## Sr₃CaAu₄Sb₄ (Fmm2, no. 42)
PET-OMAD-S (machine-learned potential) results
remark: doubtful: the cell and its end members may not have kept one structure
energy of mixing from SrAuSb and CaAuSb in the P-6m2 structure: 4.933 meV/atom

## LiPtH (P4/mmm, no. 123)
HSE06 results
elastic constant C33: 113.2 GPa
elastic constant C44: 30.23 GPa
Poisson's ratio (Hill average): 0.288
longitudinal speed of sound in a polycrystal: 4.059 km/s
transverse speed of sound in a polycrystal: 2.215 km/s
elastic Debye temperature: 339.8 K

## M'-lutetium orthotantalate (P2/c, no. 13)
LDA results
volume: 11.3 Å³/atom
observed: volume 11.92 Å³/atom (diffraction)

## PbGe (C2/m), at 2 GPa
PET-MAD-S 1.6 (machine-learned potential) results
volume: 30.6 Å³/atom